DFT results

According to r²SCAN+U, Cr₂NiGeO₆ in R3, #146 has a K_0 of 227 GPa.

According to r²SCAN+rVV10, C₆H₆O₅S in P2₁/c, #14 has a volume per atom of 10.3 Å³ per atom. Experimentally, it has a volume of 10.99 Å³/atom (294 K, diffraction).

At the r²SCAN+rVV10 level, LiTlAg₂Br₆ (lithium thallium silver bromide) in R3, #146 shows a ΔE_hull of 24 meV per atom, a cohesive energy (E_coh) of 2.65 eV per atom, a density of 5.62 g/cm³ and a formation enthalpy with spin-orbit coupling of -0.721 eV per atom.

At the r²SCAN level, ScAgGe (scandium silver germanide) in P-6m2, #187 shows a dip position in the reflection spectrum of 660 nm and a reflectivity at the dip of 47 %.

At the r²SCAN+U level, Mn₂TeO₆ in Pbcm, #57 shows a N_V (300 K) of 1.2e+20 cm^-3, a separation of the two highest valence bands in the VBM spin channel of 0.00 eV and a separation of the valence-band edges of the two spin channels of 1.12 eV.

At the r²SCAN level, K₂SrPuF₈ (potassium strontium plutonium fluoride) in I-4m2, #119 shows a Pu-projected spin moment magnitude from a calculation with spin-orbit coupling of 3.47 μ_B and a net spin moment with SOC of 3.85 μB per formula unit.

At the r²SCAN + spin-orbit coupling level, Li3MnRuO6 in C2 shows a magnetic anisotropy energy density of 1.73 MJ/m³ and a magnetocrystalline energy of 0.56 meV per magnetic atom.

At the r²SCAN level, V₂CoIrSi₂ (vanadium cobalt iridium silicide) in Pm, #6 shows a K/G of 2.13, a P-wave velocity V_P of 6.58 km s⁻¹, a v_t of 3.53 km s⁻¹, a Debye velocity of 3.95 km s⁻¹, a θ_Debye of 484 K and a κ_ph,min of 1.3 W/(m·K).

According to r²SCAN, La2YPt3Ge4 in P-4m2 has an ε_2 at 3 eV excluding the intraband (Drude) term of 13 and an ε_2 at 5 eV excluding the intraband (Drude) term of 7.7.

At the r²SCAN level, CaCr₆Ge₆ (calcium chromium germanide) in Amm2, #38 shows a max. atomic-sphere spin moment m_s of 2.95 μ_B.

At the r²SCAN level, Ba4Pt in Pm-3m shows a heat of formation of -0.42 eV per atom.

At the r²SCAN level, Mg11Pd4Au9 in Cmmm shows a N_4d(E_F) of Pd in states/(eV·Pd atom) of 0.18 and a N_5d(E_F) of Au in states/(eV·Au atom) of 0.054.

At the HSE06 level, CsCd₂VCl₈ (cesium cadmium vanadium chloride) in P-1, #2 shows a largest absolute integrated magnetization in any V atomic sphere of 1.74 μ_B.

According to r²SCAN+rVV10 shifted to the HSE06 gap, C₆H₁₁Cl₅OZr in P-1, #2 has a lowest photon energy with direct absorption coefficient α_dir ≥ 1 μm⁻¹ of 4.86 eV, a computed onset–gap separation (E_onset − E_gap) of 0.11 eV, a lowest photon energy with direct absorption coefficient α_dir ≥ 10 μm⁻¹ of 5.05 eV, a 589 nm absorption coefficient due to k-conserving transitions of 0.00 per μm and a maximum theoretical PV efficiency for a 0.5-micrometer-thick absorber (direct absorption only) of 0.0 %.

According to r²SCAN, Na₂CoCuH₆ (sodium cobalt copper hydride) in P-3m1, #164 has an electron effective mass m* of 0.65 mₑ.

According to r²SCAN+U, FeCaPoO₆ in P-31c, #163 has a saturation magnetic polarisation J_s of 0.39 T.

At the r²SCAN level, CoZnGe (cobalt zinc germanide) in P4₂/mmc, #131 shows a minimum cobalt–germanium bond distance d_min of 2.41 Å and a minimum cobalt–zinc bond distance d_min of 2.41 Å.

At the HSE06 level, NiAsO₃ in P1, #1 shows a computed energy band gap of 4.17 eV.

At the r²SCAN level, MoMnFe2 in F-43m shows a dip position in the reflection spectrum of 500 nm and a reflectivity at the dip of 56 %.

At the r²SCAN level, intermetallic Eu₂Pb in Pnma, #62 shows a ρλ along the worst axis of 304 ×10⁻¹⁶ Ω m².

At the r²SCAN level, YScAl₃Si₂ (yttrium scandium aluminum silicide) in Cm, #8 shows a mean Bader atomic volume of yttrium of 15.2 Å^3, a mean Bader atomic volume of scandium of 11.9 Å^3, a mean Bader atomic volume of aluminum of 15.8 Å^3 and a mean Bader atomic volume of silicon of 25.7 Å^3.

At the r²SCAN level, intermetallic La₃Mg₃PtAu₂ in P-62m, #189 shows a mean net atomic charge of La from Bader analysis of 1.38 e, a mean net atomic charge of Mg from Bader analysis of 1.31 e, a mean net atomic charge of Pt from Bader analysis of -3.47 e and a mean net atomic charge of Au from Bader analysis of -2.30 e.

According to r²SCAN, TlEr2Cu3S5 in Cmcm has a thallium electric field gradient (V_zz) of 5.14 ×10²¹ V/m² and a thallium electric field gradient (EFG) asymmetry parameter of 0.18.

At the r²SCAN+U level, Y2FeSbO7 in Imma shows a 11 component of the elastic stiffness tensor in Voigt notation of 318 GPa, a 12 component of the elastic stiffness tensor in Voigt notation of 130 GPa, a 13 component of the elastic stiffness tensor in Voigt notation of 114 GPa, a 22 component of the elastic stiffness tensor in Voigt notation of 327 GPa, a 23 component of the elastic stiffness tensor in Voigt notation of 112 GPa and a 33 component of the elastic stiffness tensor in Voigt notation of 331 GPa.